Calculated properties

PET-OMat-S (machine-learned potential) predicts that tetragonal Ta5Mo4 (I4/mmm) has a volume of 17.0 Å³/atom.

PBEsol+D3(BJ) gives the (10-11) face of rhombohedral AgSnBi (R-3m) (d_slab = 11.5 Å) a density of states within about 0.2 eV of the Fermi level of 0.429 states/eV per atom.

DFT-LDA predicts that the (100) face of tetragonal Na2MgSnSe4 (I-4) (d_slab = 13.8 Å) has an ionization energy of 5.73 eV.

hybrid DFT (HSE06) gives the (10-10) face of hexagonal HfCoAl (P-62m) (d_slab = 11.8 Å) a theoretical band gap of 0.00 eV.

DFT (PBEsol) predicts that a slab cut parallel to the (010) plane of NbPd2 (slab thickness of about 10 Å) has a density of states within about 0.2 eV of the Fermi level of 0.882 states/eV per atom.

vdW-DF2 gives TiCo6Al5 (Cmmm) a density of states within about 0.4 eV of the Fermi level of 0.615 states/eV per atom.

DFT (r2SCAN) gives Nb2Ta2VAl (C2/m) a density of states within about 0.4 eV of the Fermi level of 0.934 states/eV per atom and an energy of mixing from Nb2V3Al and Nb2Ta3Al in the R-3m structure of -4.743 meV/atom.

MACE-MPA-0 (machine-learned potential) predicts that hexagonal Ti2Si (P-62m) has a volume of 15.6 Å³/atom.

DFT (r2SCAN) gives a Pb-for-Nb substitution (Pb_Nb) in cubic Nb3Au (Pm-3n) (1/24 substitution) a density of states within about 0.4 eV of the Fermi level of 1.030 states/eV per atom.

DFT (r2SCAN) predicts that the (100) face of tetragonal LaRu2Ge2 (I4/mmm) (d_slab = 6.4 Å) has a surface energy of 1.90 J/m2.

As measured, undoped AlN (zincblende, F-43m) has a band gap of 5.4 eV (0 K). DFT (PBEsol) predicts that a Zn-for-Al substitution (Zn_Al) in 3C-AlN (1/27 substitution) has a theoretical widest gap near the Fermi level of 2.871 eV and a theoretical gap between filled and empty levels of 0.000 eV.

DFT (PBEsol) gives a neutral missing Al atom (V_Al) in hexagonal Hf6RuAl2 (P-62m) (supercell size: 27 atoms) a density of states within about 0.4 eV of the Fermi level of 1.003 states/eV per atom.

SOGGA predicts that As substituting for Bi in Pd2BiTe3 (P-3m1) (1 in 6) has a substitution energy of 0.32 eV.

optB88-vdW predicts that a Pd-for-Au substitution (Pd_Au) in rhombohedral La6Ir2CoAu (R3) (1/4 substitution) (remark: doubtful: it includes the strain energy of another functional's geometry) has a substitution energy of -0.33 eV.

r2SCAN+rVV10 gives a Ta-for-Zr substitution (Ta_Zr) in rhombohedral Na2ZrTeO6 (R-3) (1/4 substitution) a reflectance at 589 nm of 8.516 %, a refractive index at 589 nm of 1.823, an extinction coefficient at 589 nm of 0.045, a refractive index at 193 nm of 2.042 and an extinction coefficient at 193 nm of 1.089.

DFT (r2SCAN) gives monoclinic Si2SO3 (C2) an elastic Debye temperature of 478.1 K.

Measurements on BN (P-6m2) find an optical gap of 6.04 eV (deep-UV cryogenic micro-photoluminescence of the exciton). GW (G0W0@r2SCAN) predicts that BN (P-6m2) has a theoretical band gap of 6.30 eV.

r2SCAN+rVV10 predicts that orthorhombic Cd2Sn4Se5S (Cmmm) has a theoretical band gap of 0.00 eV.

In the lab, undoped YAl3B4O12 (R32) shows an optical gap of 7.5 eV (ultraviolet transmission cutoff). DD-RSH-CAM predicts that Ga substituting for B (site 1 of 2) in YAB (YAl3B4O12) (R32) (1 in 8) has a theoretical widest gap near the Fermi level of 9.146 eV and a theoretical gap between filled and empty levels of 9.146 eV.

r2SCAN+D4 predicts that a Be-for-In substitution (Be_In) (3-fold site) in rhombohedral In3Se4 (R-3m) (1/12 substitution) has a density of states within about 0.4 eV of the Fermi level of 0.163 states/eV per atom.

DFT (PBEsol) gives V2IrTe6 (C2/m) a density of states within about 0.2 eV of the Fermi level of 0.619 states/eV per atom, a spin polarisation near the Fermi level of 44.61 %, a shear modulus (Hill average) of 43.79 GPa, a Young's modulus (Hill average) of 109.5 GPa, a largest spin moment on one atom of 1.493 μB and a Poisson's ratio (Hill average) of 0.250.

hybrid DFT (HSE06) gives β-OsP4 an onset of strong absorption (10 per μm) of 2.588 eV, a reflectance at 589 nm of 37.40 %, a refractive index at 589 nm of 4.149, an extinction coefficient at 589 nm of 0.005, a refractive index at 193 nm of 2.717 and an extinction coefficient at 193 nm of 3.149.

hybrid DFT (HSE06) gives a neutral missing Al atom (V_Al) (site 3 of 3) in tetragonal AgAl6 (I4/mmm) (35-atom cell, Ag-rich growth conditions) (remark: doubtful: it includes the strain energy of another functional's geometry) a formation energy of 0.58 eV.

DFT (PBEsol) predicts that the (100) face of monoclinic SrPt2SnAs (P21/m) (d_slab = 9.1 Å) has a theoretical band gap of 0.00 eV.

DFT (r2SCAN) predicts that orthorhombic Ta6Mo5Co (Immm) has an elastic Debye temperature of 357.2 K.

PET-OMat-S (machine-learned potential) gives the (100) face of tetragonal LaSnSe (P4/nmm) (d_slab = 16.7 Å) a surface energy of 0.78 J/m2.

r2SCAN+D3(BJ) gives a neutral H interstitial in Al2Se3 (P3m1) (45-atom cell, Se-rich) a formation energy of 1.51 eV.

optB88-vdW predicts that a neutral Sr antisite on the Mg site (Sr_Mg) in cubic Sr6Mg2N (Fm-3m) (36-atom host supercell, chemical potentials taken from the elemental phases) (remark: doubtful: it includes the strain energy of another functional's geometry) has a formation energy of 0.63 eV.

hybrid DFT (HSE06) predicts that trigonal Ga5AlP2As4 (P3m1) has a theoretical widest gap near the Fermi level of 1.567 eV and a theoretical gap between filled and empty levels of 1.567 eV.

In the lab, CuNiO2 (phase not stated) shows a band gap of 2.4 eV (sol-gel film on p-Si). hybrid DFT (HSE06) predicts that the (100) face of monoclinic CuNiO2 (C2/m) (d_slab = 9.7 Å) (remark: doubtful) has a theoretical band gap of 2.73 eV.

DFT (r2SCAN) predicts that a N-for-C substitution (N_C) (site 1 of 4) in orthorhombic SnSi5C4Ge2 (Pmm2) (1/16 substitution) has a density of states within about 0.4 eV of the Fermi level of 0.130 states/eV per atom.

DFT (r2SCAN) gives orthorhombic LuTi2Ir2 (Fmmm) an elastic Debye temperature of 221.4 K.